{"compound": "rhombohedral Fe2Be3Zn", "space_group": "R-3m", "method": "GGA-PBE", "theoretical band gap [eV]": 0.00}
{"compound": "rhombohedral Rb3Ag3As2", "space_group": "R-3m", "method": "HSE06", "theoretical band gap [eV]": 1.89}
{"compound": "rhombohedral Li2HF", "space_group": "R-3m", "method": "r²SCAN", "theoretical band gap [eV]": 5.58}
{"compound": "monoclinic P4O7S", "space_group": "Cm", "method": "r2SCAN+rVV10", "theoretical band gap [eV]": 4.26}
{"compound": "Mn2BiSb", "space_group": "P-6m2", "method": "r²SCAN", "theoretical band gap [eV]": 0.00}
{"compound": "Na3SeF", "space_group": "Pm-3m", "method": "HSE06", "theoretical band gap [eV]": 3.25}
{"compound": "rhombohedral Ba7Ga2(PO4)6", "space_group": "R3", "method": "HSE06", "theoretical band gap [eV]": 6.39}
{"compound": "monoclinic Na3LuSb2F12", "space_group": "Pc", "method": "G0W0 with spin-orbit coupling", "theoretical band gap [eV]": 7.66}
{"compound": "monoclinic Rb4Sb2O5", "space_group": "C2/m", "method": "r²SCAN", "theoretical band gap [eV]": 2.99}
{"compound": "orthorhombic LaYSi2H2", "space_group": "Amm2", "method": "r²SCAN", "theoretical band gap [eV]": 0.00}
{"compound": "rhombohedral Ag2IrNbS4", "space_group": "R3m", "method": "HSE06", "theoretical band gap [eV]": 0.67}
{"compound": "monoclinic SrGeSe2", "space_group": "P2_1/c", "method": "HSE06", "theoretical band gap [eV]": 2.01}
{"compound": "cubic ordered LiCd0.75Zn0.25P", "space_group": "P-43m", "method": "r²SCAN", "theoretical band gap [eV]": 1.32}
{"compound": "Li4AgCl5", "space_group": "I4/mmm", "method": "DD-RSH-CAM with spin-orbit coupling", "theoretical band gap [eV]": 5.47}
{"compound": "delafossite AgRhO2", "space_group": "R-3m", "method": "GW (G0W0 from r2SCAN)", "theoretical band gap [eV]": 1.45, "lab value": "optical gap 1.7 eV (the onset of absorption, at an unstated temperature, by diffuse reflectance, on a powder in KBr)"}
{"compound": "trigonal Mg2SbI", "space_group": "P-3m1", "method": "HSE06", "theoretical band gap [eV]": 1.68}